Calculated properties

Measurements on Nb3As (P42/n) find a volume of 17.22 Å³/atom (diffraction). DFT-r2SCAN predicts that Nb3As (space group P42/n) has an average volume per atom of 17.4 Å3/atom. DFT-HSE06 predicts that MgCu6OF11 (space group P1) has a theoretical bandgap energy of 0.06 eV.